Volume, by material and method

BaUTiO6 (P21/c). Experiment gives 15.32 Å³/atom (diffraction). Calculations give 15.47 Å³/atom with r2SCAN and 15.49 Å³/atom with r2SCAN+U.

C5H6N4O (P21). In the lab it is 9.37 Å³/atom (295 K, diffraction). Calculations give 8.845 Å³/atom with r2SCAN+D3(BJ)-ATM, 9.008 Å³/atom with HSE06+D3 and 8.65 Å³/atom with r2SCAN+rVV10.

Tl10Hg3Cl16 (I4/m). Measurements give 29.49 Å³/atom (diffraction). Calculations give 28.19 Å³/atom with r2SCAN+rVV10.

TmCoO3 (Pnma). In the lab it is 10.13 Å³/atom (diffraction). Calculations give 9.81 Å³/atom with r2SCAN+rVV10, 10.2 Å³/atom with PBE and 10.2 Å³/atom with PBE+U.